Simulation summary

Q: What does AM05 give for Ag3O2 (R-3m)?
A: The volume is 15.5 Å³/atom.

Q: What does DFT-LDA give for Ba3Ga3Si2NbO14 (P321)?
A: The theoretical widest gap near the Fermi level is 3.431 eV and the theoretical gap between filled and empty levels is 3.431 eV.

Task: estimate the HSE06 hybrid DFT result for the (100) surface of Cs₂NiBr₅ (No. 107) (t_film = 11.3 Å).
Answer: largest spin moment on one atom 1.180 μB

Task: estimate the BLYP result for the (11-20) surface of GaPbIO₆ (No. 149) (t_film = 10.3 Å).
Answer: ionization energy 6.78 eV

Task: estimate the HSEsol result for SnO2 (Pnma).
Answer: theoretical widest gap near the Fermi level 3.125 eV and theoretical gap between filled and empty levels 3.125 eV
When SnO2 (rutile, P42/mnm) is measured, the band gap is 3.8 eV (powder, UV-vis-NIR diffuse reflectance).

Q: What does optB88-vdW give for Au incorporated on the Sb sublattice (Au_Sb) in SnSb₂Te₄ (No. 166) (1 out of 8)?
A: The substitution energy is 0.95 eV.

Task: estimate the r2SCAN meta-GGA result for Ir2Co4Pt (Imm2) (remark: doubtful: it includes the strain energy of another functional's geometry).
Answer: energy of formation 0.04 eV/atom

Q: What does DFT-LDA give for the (11-20) surface of KScS₂ (No. 166) (t_film = 5.7 Å) (remark: doubtful: it includes the strain energy of another functional's geometry)?
A: The surface energy is 0.87 J/m2.

Task: estimate the r2SCAN meta-GGA result for Ag incorporated on the Bi sublattice (Ag_Bi) in Zr₆BiSb (No. 200) (1 out of 4).
Answer: density of states within about 0.4 eV of the Fermi level 1.191 states/eV per atom

Q: What does HSE06 hybrid DFT give for Cl incorporated on the S sublattice (Cl_S) (site 1 of 2) in Y₄CS₃ (No. 139) (1 out of 12)?
A: The substitution energy is 1.47 eV.

Q: What does rVV10 give for Mn₂FeGa (No. 225)?
A: The net moment is 1.74 μB/atom.
Measurements on Mn2FeGa (tetragonal Heusler (D0_22-type), I4/mmm) find a saturation moment per atom of 0.1775 μB (5 K, magnetometry).

Q: What does HISS+SOC give for the (001) surface of RbTlAu₂I₄ (No. 23) (t_film = 13.0 Å)?
A: The electron affinity is 3.24 eV.

Q: What does mBEEF give for neutral interstitial B (Bᵢ) in Pd₂CuIn (No. 123) (supercell size: 32 atoms)?
A: The density of states within about 0.4 eV of the Fermi level is 0.289 states/eV per atom.

Task: estimate the HSE06 hybrid DFT result for a neutral N vacancy (V_N) (next to 3 In, 2 Sc and 1 Y) in YScIn₂N₄ (No. 10) (supercell size: 32 atoms).
Answer: theoretical widest gap near the Fermi level 1.431 eV and theoretical gap between filled and empty levels 0.000 eV

Task: estimate the HSE06 hybrid DFT result for a neutral Pt vacancy (V_Pt) (site 3 of 4) in La₃Pt₈Zn (No. 8) (supercell size: 36 atoms).
Answer: density of states within about 0.4 eV of the Fermi level 0.365 states/eV per atom

Q: What does MACE-MPA-0 (machine-learned potential) give for half-Heusler HfNiSi?
A: The volume is 16.0 Å³/atom.

Q: What does DFT-LDA give for AgAl₂Cu₂ (No. 83)?
A: The energy of formation is -0.17 eV/atom.

Q: What does SOGGA give for the (010) surface of La₃Pd₂Sn₄ (No. 12) (t_film = 4.7 Å)?
A: The density of states within about 0.2 eV of the Fermi level is 0.596 states/eV per atom.

Q: What does HSE06 hybrid DFT give for the (11-20) surface of SrRhZnIn (R3m) (4.4 Å film)?
A: The work function is 3.07 eV.

Q: What does DFT (PBEsol) give for a neutral As interstitial (Asᵢ) in zincblende aluminum arsenide (supercell size: 32 atoms) (remark: doubtful: the moment doesn't fit the electron count, so bands are partly filled on this k-mesh)?
A: The net spin moment of the cell is 0.851 μB and the largest spin moment on one atom is 0.113 μB.

Task: estimate the DFT-LDA result for neutral interstitial O (Oᵢ) in dimolybdenum carbide (No. 58) (supercell size: 24 atoms, chemical potential limit: Mo-rich) (remark: doubtful: it includes the strain energy of another functional's geometry).
Answer: defect formation energy -1.15 eV

Task: estimate the r2SCAN+rVV10 result for Ti₂V₂Mn (No. 139).
Answer: density of states within about 0.2 eV of the Fermi level 1.043 states/eV per atom

Q: What does vdW-DF3-opt2 give for the (110) surface of V₃Rh₇ (No. 12) (t_film = 14.5 Å)?
A: The theoretical band gap is 0.00 eV.

Task: estimate the r2SCAN meta-GGA result for the (110) surface of Heusler V₃Al (t_film = 4.2 Å).
Answer: density of states within about 0.2 eV of the Fermi level 0.963 states/eV per atom

Task: estimate the optB88-vdW result for the (110) surface of ScHfIr₂ (No. 123) (t_film = 11.0 Å).
Answer: work function 4.42 eV

Task: estimate the HSE06 hybrid DFT result for a neutral Al antisite on the Ti site (Al_Ti) (site 3 of 5) in Ti₅NbAl₂C₄ (No. 156) (supercell size: 48 atoms).
Answer: density of states within about 0.4 eV of the Fermi level 0.232 states/eV per atom

Q: What does AM05 give for ZnCd₃Ge₂Pb₂As₈ (No. 5) (remark: doubtful: it includes the strain energy of another functional's geometry)?
A: The energy of formation is 0.00 eV/atom.

Q: What does r2SCAN meta-GGA give for Se incorporated on the P sublattice (Se_P) (site 5 of 7) in Ga₂Al₅P₇ (No. 160) (1 out of 21) (remark: doubtful)?
A: The net spin moment of the cell is 0.213 μB and the largest spin moment on one atom is 0.006 μB.

Task: estimate the HSE06 hybrid DFT result for the (100) surface of Ga₄AlAs₅ (No. 82) (t_film = 18.0 Å).
Answer: ionization energy 4.74 eV

Q: What does DFT (PBEsol) give for Zn incorporated on the Ga sublattice (Zn_Ga) in Mg₂Ir₅GaB₂ (No. 127) (1 out of 4)?
A: The substitution energy is 0.74 eV.

Q: What does r2SCAN meta-GGA give for Ge incorporated on the Al sublattice (Ge_Al) in HfZrInAl (No. 99) (1 out of 8)?
A: The substitution energy is -0.19 eV.

Task: estimate the DFT-LDA result for the (110) surface of Ba₂Sn₃O₈ (No. 12) (t_film = 5.7 Å).
Answer: ionization energy 5.15 eV